Computed values

In experiments on unstrained PdS2 (Pbca), the volume is 18.99 Å³/atom (diffraction). TM gives PdS2 (space group Pnnm) (+3.6% biaxial strain parallel to (100)) an average volume per atom of 18.0 Å^3/atom.